Simulation summary

* Sb (elemental antimony) [P63/mmc]: SevenNet-0 (machine-learned potential) atomic volume 27.6 A^3/atom; vs lab value: volume 25.11 Å³/atom (diffraction)
* Ga2PAs [Pmn21], -1% biaxial strain in the (001) plane: PBE+D3(BJ) atomic volume 21.6 A^3/atom
* zinc-blende mercuric selenide [F-43m]: LDA atomic volume 28.1 A^3/atom; vs lab value: volume 28.07 Å³/atom (diffraction)
* MgInAlO4 [R3m], uniaxially strained by +2% along [1-100]: PBE atomic volume 11.6 A^3/atom
* InGa3Se4 [P3m1]: PET-OMat-S+D3(BJ) (machine-learned potential) atomic volume 25.6 A^3/atom
* MgMn2Te3 [P-3m1]: SevenNet-l3i5 (machine-learned potential) atomic volume 25.2 A^3/atom
* TaNbWC3 [I4mm]: PET-OMat-S (machine-learned potential) atomic volume 11.1 A^3/atom
* hexagonal cadmium(II) telluride, ε_biax = +2% in the (11-20) plane: PBEsol atomic volume 34.9 A^3/atom; vs lab value: unstrained CdTe (F-43m): volume 34.01 Å³/atom (diffraction)
* ScB5N6 [Amm2]: PBE+D3(BJ) atomic volume 9.5 A^3/atom
* Ga4Al3P7 [R3m], R3m order with 43% unlike pairs: GFN1-xTB (tight binding) atomic volume 22.0 A^3/atom
* FeCoNi2 [R3m]: EAM (force field) atomic volume 11.3 A^3/atom
* SnGeSi2O8 [Cmm2], uniaxially strained by +3.6% along [100]: rigid-ion Morse (force field) atomic volume 9.7 A^3/atom
* Ti2Fe4SnC [P4/mmm], under 12 GPa pressure: PBEsol atomic volume 10.9 A^3/atom
* SnSi4Ge5 [I-4m2], uniaxially strained by -0.5% along [110]: GFN1-xTB (tight binding) atomic volume 23.9 A^3/atom
* Ni3Fe [R-3m], uniaxially strained by -1.2% along [0001]: PBEsol atomic volume 10.5 A^3/atom; vs lab value: unstrained Ni3Fe (Pm-3m): volume 11.14 Å³/atom (diffraction)
* BaPb2As2O8 [P1], ε_biax = -1% in the (010) plane: PBE atomic volume 16.3 A^3/atom
* fcc elemental silver: r2SCAN atomic volume 17.4 A^3/atom; vs lab value: volume 16.87 Å³/atom (diffraction)
* PbSn9 [C2]: PBE+D3(BJ) atomic volume 28.4 A^3/atom
* 2H-germanium: SevenNet-l3i5 (machine-learned potential) atomic volume 23.9 A^3/atom; vs lab value: Ge (Fd-3m): volume 22.63 Å³/atom (diffraction)
* Li4Co3NiO8 [R-3m]: LDA atomic volume 7.7 A^3/atom
* Ge2Sn3SiN8 [Pm], +0.75% biaxial strain in the (100) plane: PBE atomic volume 14.6 A^3/atom
* Sr2HfNbO6 [P4/mmm], uniaxially strained by +2.25% along [110]: PBE atomic volume 14.0 A^3/atom
* Ga2O3 [P-4m2]: PET-OMat-S (machine-learned potential) atomic volume 11.8 A^3/atom; vs lab value: Ga2O3 (C2/m): volume 10.44 Å³/atom (273 K, diffraction)
* delta3-molybdenum mononitride, ε_biax = +1% in the (0001) plane: PBEsol atomic volume 9.9 A^3/atom; vs lab value: unstrained MoN (P63mc): volume 10.01 Å³/atom (diffraction)